formula  space group  functional  volume [Å³ per atom]  measured
Al2CuRh  Fm-3m  DFT-r2SCAN  13.2  -
Au2BaSb2  P21/m  DFT-r2SCAN  26.8  -
AlGd3  Pm-3m  DFT-r2SCAN  27.8  -
BaF10Zr2  C2/c  DFT-r2SCAN  15.4  volume = 14.96 Å³/atom (diffraction)